- Cd2Zn2S3Se in P3m1: PET-OMat-S (machine-learned potential) Hill-averaged shear modulus GH 22.20 GPa, Young's modulus (Voigt–Reuss–Hill average) 58.69 GPa, C11 80.95 GPa, C12 40.15 GPa, C13 36.72 GPa, C33 108.2 GPa
- cubic caesium lead chloride in Pm3̄m, No. 221: PET-OMAD-S+D3(BJ) (machine-learned potential) Hill-averaged shear modulus GH 9.91 GPa, Young's modulus (Voigt–Reuss–Hill average) 26.37 GPa, C11 64.88 GPa, C12 6.26 GPa, C44 3.80 GPa, νH 0.330 [experiment: shear modulus 5.67 GPa (cubic perovskite, 323 K, Hill average of single-crystal constants, pulse ultrasonic elastic constants), C44 5.04 GPa (by ultrasound), Poisson's ratio 0.373 (cubic perovskite, single crystal, 323 K, isotropic Hill average from single-crystal elastic constants, ultrasonic pulse)]
- In2AlSb3 in P3m1: GGA-PBEsol Hill-averaged shear modulus GH 22.95 GPa, Young's modulus (Voigt–Reuss–Hill average) 59.06 GPa, C11 80.68 GPa, C12 31.44 GPa, C13 26.20 GPa, C33 86.68 GPa
- AlRhCo₂ in R3̄m, No. 166: MACE-MPA-0 (machine-learned potential) Hill-averaged shear modulus GH 85.27 GPa, Young's modulus (Voigt–Reuss–Hill average) 220.3 GPa, C11 297.3 GPa, C12 110.7 GPa, C13 103.7 GPa, C33 363.9 GPa
- PdNiSi₂ in P2₁/m, No. 11: PET-OMat-S (machine-learned potential) Hill-averaged shear modulus GH 56.21 GPa, Young's modulus (Voigt–Reuss–Hill average) 149.9 GPa
- B2 nickel beryllide: PET-OMat-S (machine-learned potential) Hill-averaged shear modulus GH 87.06 GPa, Young's modulus (Voigt–Reuss–Hill average) 225.7 GPa, C11 240.9 GPa, C12 156.8 GPa, C44 141.1 GPa, νH 0.296 [experiment: Young's modulus 186 GPa]
- 2H-tungsten(IV) selenide: r2SCAN+rVV10 Hill-averaged shear modulus GH 37.57 GPa, Young's modulus (Voigt–Reuss–Hill average) 90.75 GPa, C11 201.8 GPa, C12 42.81 GPa, C13 11.01 GPa [experiment: WSe2 (P63/mmc): Young's modulus 258.6 GPa (monolayer)]
- ordered In₀.₆Al₀.₄As in Cm, No. 8: MACE-MPA-0+D3(BJ) (machine-learned potential) Hill-averaged shear modulus GH 24.73 GPa, Young's modulus (Voigt–Reuss–Hill average) 65.97 GPa
- In2PAs in P-4m2: GFN1-xTB (tight binding) Hill-averaged shear modulus GH 17.23 GPa, Young's modulus (Voigt–Reuss–Hill average) 47.21 GPa, ΔE (vs. P3m1 phase) -10.14 meV atom⁻¹, νH 0.370, empirical-model Hv 2.602 GPa, polycrystalline longitudinal sound velocity 4.040 km/s
- IrNiGeSi in Pmc2₁, No. 26: MACE-MPA-0 (machine-learned potential) Hill-averaged shear modulus GH 68.66 GPa, Young's modulus (Voigt–Reuss–Hill average) 181.5 GPa, νH 0.322, polycrystalline longitudinal sound velocity 5.018 km/s, transverse acoustic velocity vT in polycrystalline form 2.574 km/s, Debye temperature from elastic constants 355.4 K
- SiSn in Pmma: GFN1-xTB (tight binding) Hill-averaged shear modulus GH 22.95 GPa, Young's modulus (Voigt–Reuss–Hill average) 62.08 GPa, νH 0.352, empirical-model Hv 3.466 GPa, polycrystalline longitudinal sound velocity 4.715 km/s, transverse acoustic velocity vT in polycrystalline form 2.250 km/s
- Co₂Cu₃Al₃ in P6̄m2, No. 187: SevenNet-l3i5 (machine-learned potential) Hill-averaged shear modulus GH 43.71 GPa, Young's modulus (Voigt–Reuss–Hill average) 117.7 GPa, C11 204.9 GPa, C12 131.0 GPa, C13 61.62 GPa, C33 233.4 GPa
- Ag₅CuSn₂ in Pmm2, No. 25: MACE-MPA-0 (machine-learned potential) Hill-averaged shear modulus GH 17.93 GPa, Young's modulus (Voigt–Reuss–Hill average) 49.45 GPa
- HfMoPt₈ in P1̄, No. 2: PET-MAD-S 1.6 (machine-learned potential) Hill-averaged shear modulus GH 88.12 GPa, Young's modulus (Voigt–Reuss–Hill average) 232.2 GPa
- Co₅Ag₆Cu in P3m1, No. 156: MACE-MPA-0 (machine-learned potential) Hill-averaged shear modulus GH 40.33 GPa, Young's modulus (Voigt–Reuss–Hill average) 108.3 GPa, C11 195.2 GPa, C12 107.7 GPa, C13 62.31 GPa, C33 183.2 GPa
- ordered NiGe₀.₂₅Si₀.₇₅ in Pm, No. 6: SevenNet-0 (machine-learned potential) Hill-averaged shear modulus GH 35.47 GPa, Young's modulus (Voigt–Reuss–Hill average) 98.95 GPa